| Formula | Space group | System | Theory | Remark | Result | experiment |
|---|---|---|---|---|---|---|
| quartz (SiO2) | P3_221, no. 154 | (0001) in-plane biaxial strain of +2%, no out-of-plane cell relaxation | BKS (force field) | - | lowest Γ-point phonon frequency excluding acoustic modes (imaginary reported as negative) 157.7 cm-1 | - |
| Cd2SiGeO6 | R3 | - | PET-MAD-S 1.6 (machine-learned potential) | - | bulk modulus B 186 GPa | - |
| TiP-type ZrAs | P6_3/mmc, no. 194 | - | GGA-PBEsol | without LO-TO splitting | highest optical phonon frequency at Γ 270 cm-1 | - |
| FeCoNi2 | Pmmm, no. 47 | - | r²SCAN | - | electronic DOS in a window of about ±0.2 eV centered on the Fermi energy 0.633 states/eV per atom; Fermi-surface average of vF 3.936 10⁵ m/s; spin polarisation near the Fermi level -58.15 %; highest spin moment of any atom 2.942 μ_B | - |
| RuAl2 | I4/mmm, no. 139 | biaxially strained by -0.5% in the (001) plane | optB88-vdW | - | mean atomic volume 14.2 Å^3/atom | - |
| SrInGe | Pnma | - | MACE-MPA-0 (machine-learned potential) | - | GH 11.45 GPa; E_Hill 31.06 GPa | - |
| IrCoSi2 | Pmn2_1, no. 31 | - | GGA-PBE | - | ΔHf -0.57 eV per atom | - |
| CSiO4 | I4_1md, no. 109 | - | SevenNet-l3i5 (machine-learned potential) | - | lowest Γ-point phonon frequency excluding acoustic modes (imaginary reported as negative) 172.7 cm-1 | - |
| BaSrPb2O6 | Imm2 | +1.5% shear strain between [100] and [010] | GGA-PBEsol | - | calculated minimum vertical band gap 0.380 eV | - |
| CaCH2O3Cl | C2/m | -1% biaxial strain in the (001) plane | GGA-PBEsol | doubtful | hole conductivity effective mass (directional harmonic mean) 2.633 mₑ | - |
| Ni | Im-3m, no. 229 | - | EAM (force field) | doubtful: the cell is unstable against strain in DFT | stiffness matrix element C11 45.86 GPa; stiffness matrix element C12 114.0 GPa; stiffness matrix element C44 91.97 GPa | - |
| ordered PbSe0.5Te0.5 | P4/mmm, no. 123 | -0.75% strain applied along the [110] axis | GGA-PBE | - | E_strained − E_unstrained 0.660 meV atom⁻¹; applied uniaxial stress (σ > 0 for tension) -0.851 GPa | - |
| S | R-3m, no. 166 | - | PBE+D4 | - | electronic DOS in a window of about ±0.2 eV centered on the Fermi energy 0.443 states/eV per atom; Fermi-surface average of vF 14.97 10⁵ m/s; ΔE relative to Pm-3m -3.46 meV atom⁻¹ | - |
| B2 NiAl | Pm-3m | -1.6% uniaxial strain along [001] | EAM (force field) | - | E_strained − E_unstrained 0.731 meV atom⁻¹; applied uniaxial stress (σ > 0 for tension) -1.376 GPa | - |
| Mn6InGaC2 | Fm-3m | no spin | GGA-PBEsol | - | mean atomic volume 10.9 Å^3/atom | - |
| Ge2CrMoTe6 | - | 2D slab | GGA-PBE | - | electron affinity χ 4.80 eV | - |
| SnGeO3 | R32 | - | r2SCAN+rVV10 | - | average electron effective mass 0.25 mₑ | - |
| SnGeBi4Se8 | - | sheet | HSE | doubtful | electron affinity χ 5.71 eV | - |
| MgZnSi2O6 | R3, no. 146 | -2.4% strain applied along the [11-20] axis | HSE | - | calculated energy gap 6.74 eV | - |
| ZrTaNb4N6 | P3m1, no. 156 | - | GGA-PBEsol | - | mean atomic volume 10.6 Å^3/atom | - |
| Na2TaNbO6 | P4/mmm, no. 123 | -4.5% strain applied along the [100] axis | revTPSS | doubtful | hole conductivity effective mass (directional harmonic mean) 1.579 mₑ | - |
| V4BiO10 | C2/m | - | PBE+U | - | net magnetization 0.20 μB per atom | - |
| cubic ScN | - | - | r²SCAN | - | mean atomic volume 11.5 Å^3/atom | volume = 11.46 Å³/atom (diffraction) |
| Sn2GeSiO8 | P2/m, no. 10 | (001) in-plane biaxial strain of +2.25%, no out-of-plane cell relaxation | r2SCAN+D3(BJ) | - | hole conductivity effective mass (directional harmonic mean) 1.597 mₑ | - |